DFT results

- Sr2NiCuP2 (P-6m2): SevenNet-l3i5 (machine-learned potential) (remark: without LO-TO splitting) highest optical phonon frequency at Γ 261 cm-1
- NbS2 (R-3m), under an applied pressure of 1.5 GPa: rVV10 (remark: without LO-TO splitting) highest optical phonon frequency at Γ 382 cm-1 [measured: NbS2 (3-layer polytype, R3m) at ambient pressure: highest zone-centre phonon = 450 cm⁻¹ (Raman spectroscopy)]
- Na4Pt2S2TeSe (Cm): PBEsol (remark: without LO-TO splitting) highest optical phonon frequency at Γ 321 cm-1
- Be3Hg2ZnSe6 (P3m1), lattice parameters set to Be3Hg2ZnS6 values: PBEsol (remark: without LO-TO splitting) highest optical phonon frequency at Γ 638 cm-1
- HfZrNiSi3 (Amm2): r2SCAN (remark: without LO-TO splitting) highest optical phonon frequency at Γ 390 cm-1
- MgPd5 (Cmmm): PBEsol (remark: without LO-TO splitting) highest optical phonon frequency at Γ 272 cm-1
- SnPb3O4 (I4mm): r2SCAN (remark: without LO-TO splitting) highest optical phonon frequency at Γ 503 cm-1
- NaTlFe2Se4 (C2): PBEsol (remark: without LO-TO splitting) highest optical phonon frequency at Γ 325 cm-1
- Li2SiSe3 (Imm2), lattice parameters set to Li2GeSe3 values: SevenNet-0 (machine-learned potential) (remark: without LO-TO splitting) highest optical phonon frequency at Γ 441 cm-1
- MgLu3O (Pm-3m): MACE-MPA-0 (machine-learned potential) (remark: without LO-TO splitting) highest optical phonon frequency at Γ 280 cm-1
- Ga2AlAsSb2 (Imm2), lattice parameters set to Ga2AlPSb2 values: PET-OMat-S (machine-learned potential) (remark: without LO-TO splitting) highest optical phonon frequency at Γ 331 cm-1
- BaPtAs2O8 (C2/m): PBEsol (remark: without LO-TO splitting) highest optical phonon frequency at Γ 884 cm-1
- CsMgAuSe2 (Cmme): PBEsol (remark: without LO-TO splitting) highest optical phonon frequency at Γ 327 cm-1
- CdZn2Se2Te (P3m1): PBEsol (remark: without LO-TO splitting) highest optical phonon frequency at Γ 214 cm-1
- Au3Ag (Pmm2), at 3 GPa: EAM (force field) (remark: without LO-TO splitting) highest optical phonon frequency at Γ 159 cm-1
- V4Ga2CN (P-3m1): PET-MAD-S 1.6 (machine-learned potential) (remark: without LO-TO splitting) highest optical phonon frequency at Γ 711 cm-1